Calculated properties

Experimentally, unstrained InTi2C (P63/mmc) has a resistivity of 20 μΩ cm (polycrystal, 295 K). With DFT-PBEsol, we obtain for InTi2C MAX phase ((10-10) in-plane biaxial strain of +3.6%) a bulk resistivity at room temperature of 14.5 μΩ-cm.
Experiment gives unstrained Ti (P63/mmc) a resistivity of 42 μΩ cm (bulk). Calculations on α-Ti (space group P63/mmc) (+1% uniaxial strain along [0001]) with DFT-r2SCAN yield a bulk resistivity at room temperature of 45.0 μΩ-cm.
Calculations on HfTiSi (space group I4/mmm) with DFT-r2SCAN yield a bulk resistivity at room temperature of 34.1 μΩ-cm.
Experimentally, MgB2 (P6/mmm) has a resistivity of 9.6 μΩ cm (polycrystal, 300 K). Calculations on AlB2-type MgB2 with DFT-r2SCAN yield a bulk resistivity at room temperature of 6.5 μΩ-cm.
With DFT-PBEsol, we obtain for tetragonal Al7AgLa2 (space group P-4m2) a bulk resistivity at room temperature of 42.1 μΩ-cm.
With DFT-PBEsol, we obtain for tetragonal CuTa2 (space group I4/mcm) a bulk resistivity at room temperature of 41.5 μΩ-cm.
With DFT-PBEsol, we obtain for TaNb3TiN5 (space group P3m1) a bulk resistivity at room temperature of 36.5 μΩ-cm.
Calculations on TiW3 (space group Cmcm) with DFT-PBEsol yield a bulk resistivity at room temperature of 9.4 μΩ-cm.